Computed values

- alpha-germanium selenide, (100) surface: r2SCAN+D4 ionization energy 5.0 eV; vs experiment: ionisation energy = 5.12 eV (orthorhombic layered, (100) face, UPS)
- Na$_{4}$CuCl$_{5}$ (space group #12): r2SCANh calculated band gap 4.3 eV
- MnCo$_{2}$B (space group #62), (110) surface: r2SCAN meta-GGA work function 4.7 eV
- Y$_{8}$AuIn$_{7}$O$_{24}$ (space group #2): r2SCANh magnetic moment 0.0 μB per atom
- ThTaN3 (space group Pm-3m): HSE06 hybrid DFT magnetic moment 0.0 μB per atom
- TiW3 (space group Fm-3m), (110) surface: r2SCAN meta-GGA surface energy 3.0 J/m²
- Nd12Pt7In (space group I4/mcm), interstitial H: r2SCAN meta-GGA (remark: 4f moments left out) binding energy of one added H atom 0.51 eV, volume that one added H atom takes up 0.9 Å³, change of the cell's net moment with one H atom added 0.00 μB
- 2H-YCuO2 (space group P63/mmc): r2SCAN meta-GGA shear modulus 36 GPa, Young's modulus 99 GPa
- GdBe$_{2}$Ge$_{2}$ (space group #139): r2SCAN meta-GGA density 6.70 g/cm³, energy above competing phases 89 meV/atom, cohesive energy 4.22 eV/atom, states at Fermi level 0.29 per eV per atom
- PbCu$_{16}$Be$_{7}$SnSi$_{7}$Te$_{32}$ (space group #111): HSEsol density 5.84 g/cm³
- Ba$_{2}$Nd$_{2}$Fe$_{4}$O$_{11}$ (space group #65): r2SCAN+U (remark: 4f moments left out) magnetic moment 0.0 μB per atom
- Rb3La2Ta3O12 (space group Ia-3d): HSE06 hybrid DFT volume 19 Å³ per atom
- half-Heusler ScNiSb, interstitial H ($\mathrm{H_{i}}$): r2SCAN+rVV10 binding energy of one added H atom -1.14 eV, volume that one added H atom takes up 3.7 Å³, change of the cell's net moment with one H atom added 0.00 μB
- Cs2PdI4 (space group P4/mmm, tetragonal): r2SCAN+rVV10 formation energy -1.1 eV per atom
- HgZn3S4 (space group P63mc): r2SCAN+rVV10 density 5.25 g/cm³, energy above competing phases 23 meV/atom, cohesive energy 3.03 eV/atom
- La$_{2}$Co$_{7}$ (space group #166), Cu as a dilute alloying solute: r2SCAN meta-GGA heat of solution of Cu -0.32 eV, heat of solution of Cu at saturation -0.10 eV, change of volume by one atom of Cu 1.7 Å³, excess of the heat at saturation over that from the element 0.22 eV